DFT results

* Gd2Zr2O7 (Fd-3m): HSE ω_max(Γ) in HSE06 without LO-TO splitting 779 cm^-1, dS/dΩ of the strongest Raman line with ω > 50 cm⁻¹ (HSE06) 217.0 10⁻⁹ per cm and steradian, total Raman scattering efficiency above 50 cm⁻¹ (HSE06, LO modes excluded) 347.0 10⁻⁹ per cm and steradian, HSE06 area fraction of the strongest peak in the Raman spectrum 63 %, position of the strongest Raman peak (HSE06) 301 cm^-1
* tetragonal CuGaHg2S4 (I-42m): HSE net magnetization 0.0 μB per atom
* monoclinic CsH2PO3 (cesium dihydrogen phosphite) (P21/c): r²SCAN cell volume per atom 16 Å3/atom [experiment: volume = 16.09 Å³/atom (150 K, diffraction)]
* trigonal GeMn2O6 (P-31m): r²SCAN calculated density 5.71 g/cc, formation energy with respect to competing phases 75 meV atom⁻¹, cohesive energy (E_coh) 4.91 eV atom⁻¹
* alpha-quartz-type GaAsO4 (P3121), wavelength: 193, thickness: 1000, diameter: 30, bias: 2, gap: G0W0, bands: semilocal: a photodiode's simulation (drift-diffusion, with G0W0's gap and AMSET on r²SCAN's bands) (remark: for evenly absorbed light, since the calculation absorbs none) photodiode f_3dB 0.57 GHz, saturation photocurrent density 160.6 A/cm²
* orthorhombic N4OTi5 (Immm): r²SCAN calculated density 5.43 g/cc, formation energy with respect to competing phases 35 meV atom⁻¹, cohesive energy (E_coh) 6.61 eV atom⁻¹, electronic density of states at the Fermi level N(EF) 0.50 per eV per atom
* Cu2CdSiSe3S (Cm), temperature: 300: HSE c-axis lattice thermal conductivity at 300 K from the Boltzmann transport equation with HSE06 3.19 W/m·K
* orthorhombic HfSb (Cmcm): vdW-DF3-opt2 cell volume per atom 23 Å3/atom
* orthorhombic Al2CrTi3 (Cmmm): r²SCAN formation energy from the elements -0.3 eV atom⁻¹
* orthorhombic CaHg2Te2Y4 (Cmce), (100) face: r²SCAN+rVV10 VBM depth below vacuum 3.6 eV
* orthorhombic InNaSn2 (P212121), temperature: 300, bands: hse06, carriers: electrons, doping: 19: strained cells' stresses (r²SCAN+rVV10) P-wave modulus M as provided to AMSET 64 GPa
* C14 Laves phase Li2Ca (P63/mmc), spin-orbit: if heavy: r²SCAN electrical resistivity of a square nanowire 8 nm wide at 300 K (r2SCAN, with any SOC correction) 20.9 micro-ohm cm
* GaGeO3 (P-31m), temperature: 300: Boltzmann equation in the hybrid HSE06 average κL at 300 K (HSE06, BTE) 25.89 W/m·K, phonon thermal conductivity κph in the direction where it is lowest, from the Boltzmann equation with HSE06 at 300 K 20.26 W/m·K, highest-to-lowest directional ratio of lattice thermal conductivity κl at 300 K obtained by solving the BTE with HSE06 1.42, mean ratio of phonon linewidth to phonon frequency at 300 K from the Boltzmann equation with HSE06 force constants 1.29 %, relative coherence contribution to the lattice thermal conductivity at 300 K (BTE, HSE06) 1.62 %
* Sc2SeS2 (C2/m): HSE computed direct band gap 2.28 eV
* monoclinic CaHoO6V2 (Pc): r²SCAN+U (remark: 4f levels left out) computed bandgap energy 0.5 eV
* Ni2CrSe4 (Imma): r²SCAN, with independent particles Im(ñ) of the film at 365 nm 1.86, real part of the film's complex refractive index at 365 nm 2.20
* cubic Al2IrLi (Fm-3m): r²SCAN formation energy from the elements -0.8 eV atom⁻¹
* tetragonal ordered CuIn0.5Ga0.5S2 (I-42m): perturbation theory (r²SCAN) high-frequency dielectric constant ε∞ used in the AMSET calculation 7.9
* CaHgSn (P63mc): r²SCAN+rVV10 cell volume per atom 26 Å3/atom
* tetragonal CaMg4Sn2 (P42/mnm), (201) face: r²SCAN surface formation energy 0.7 J m⁻²
* CuGeON (Pmc21), (012) surface: r²SCAN (remark: may be polar) surface formation energy 1.2 J m⁻²
* Mn3Si (Fm-3m): r²SCAN, for the best-conducting or the mean polarisation (remark: above a zero of ε1 at 0.78 eV that is too damped to count) Epl of the lowest plasmon mode (best-conducting or average polarization) 21.37 eV
* orthorhombic N5ScTi4 (Immm): anisotropic Eliashberg theory in PBEsol anisotropic Eliashberg Tc 6.1 K
* Pd2Te3 (R-3m): rev-vdW-DF2 net magnetization 0.0 μB per atom
* cubic GdRhTe (F-43m): r²SCAN, Reuss's bound at 300 K BR (300 K, r2SCAN) 98.8 GPa
* tetragonal Cu2Si2Sr (I4/mmm), (103) face: GGA-PBEsol surface formation energy 1.1 J m⁻²
* tetragonal Co2InZr2 (P4/mbm), (310) face: r²SCAN surface formation energy 1.8 J m⁻²
* trigonal Hf2N4Zr3 (P-3m1): r²SCAN formation energy from the elements -1.7 eV atom⁻¹
* orthorhombic Ba2CdGe3 (Fmmm): r²SCAN formation energy from the elements -0.6 eV atom⁻¹
* Er2CTe (P63/mmc): r²SCAN+rVV10 mean free path above which phonons carry half of the heat at 300 K (Boltzmann transport, r²SCAN) 20.6 nm, 4-phonon to total scattering rate ratio for heat-carrying modes (phonon BTE, r2SCAN, 300 K) 11.9 %, relative increase in κph at T = 300 K with all elements monoisotopic (r²SCAN including dispersion forces) 6.16 %
* orthorhombic O5Sc2Ti (Cmc21), gap: HSE06, wavelength: 589, thickness: 500: r²SCAN computed Kane energy parameter of the lowest vertical band-to-band transition 0.38 eV
* tetragonal Fe4Zn5 (I4/mmm): r²SCAN formation energy from the elements 0.0 eV atom⁻¹